DFT results

VF3 in Pm-3m; r2SCAN; lattice constant a 3.845 Å
D022 NbAl3 in I4/mmm, Cu substituting for Al (site 2 of 2), 1 in 27; r2SCAN; lattice constant a 3.817 Å; lattice parameter c 8.623 Å; doped-site bond distance d_avg, averaged over the 12 nearest neighbours 2.775 Å; volumetric strain based on volume per atom -0.362 %
La3Co2Ni4 in C2/m; r2SCAN; lattice constant a 10.76 Å; b-axis lattice constant 3.977 Å; lattice parameter c 8.025 Å
SnPt2S2Se4 in C2/m; r²SCAN+rVV10; lattice constant a 13.01 Å; b-axis lattice constant 3.707 Å; lattice parameter c 8.449 Å
Sc2MoO6 in I-42m; HSE06; lattice constant a 3.873 Å; lattice parameter c 14.58 Å; ρ_calc 4.280 g/cm3; average nearest-neighbor distance ⟨d_NN⟩ 1.923 Å; average distance from Mo to its 4 nearest neighbors 1.754 Å
Ti8GaC4 in C2/m; r2SCAN; lattice constant a 14.92 Å; b-axis lattice constant 3.111 Å; lattice parameter c 10.55 Å
AlSb in Cmcm; PBEsol; lattice constant a 5.664 Å; b-axis lattice constant 5.838 Å; lattice parameter c 16.36 Å; ρ_calc 5.479 g/cm3; average nearest-neighbor distance ⟨d_NN⟩ 2.833 Å; average distance from Al to its 8 nearest neighbors 2.993 Å; vs measured: AlSb (cubic, F-43m): density = 4.26 g/cm³ (298 K)
In5GaSe4S2 in P3m1; r²SCAN+D3(BJ); lattice constant a 3.925 Å; lattice parameter c 24.84 Å
Ru3Ni2Al5 in P2/m; r2SCAN; lattice constant a 6.474 Å; b-axis lattice constant 3.023 Å; lattice parameter c 6.494 Å; ρ_calc 7.259 g/cm3; average nearest-neighbor distance ⟨d_NN⟩ 2.508 Å; conventional-cell β 90.45 degrees
Sr2Rh4NiSb3 in C222, Ag substituting for Rh (site 2 of 3), 1 in 12; r2SCAN; lattice constant a 6.259 Å; b-axis lattice constant 6.314 Å; lattice parameter c 10.68 Å; doped-site bond distance d_avg, averaged over the 4 nearest neighbours 2.740 Å; volumetric strain based on volume per atom 1.474 %
SrLaAgS2Te in Cmcm; HSE06; lattice constant a 4.209 Å; b-axis lattice constant 14.45 Å; lattice parameter c 11.62 Å
inverse trirutile Cr2WO6; HSE06 (remark: not the ground state); lattice constant a 4.573 Å; lattice parameter c 8.875 Å; ρ_calc 6.868 g/cm3; average nearest-neighbor distance ⟨d_NN⟩ 1.919 Å; shortest nearest-neighbor distance 1.896 Å; vs measured: a = 4.582, c = 8.87 Å (diffraction), density = 6680 kg/m³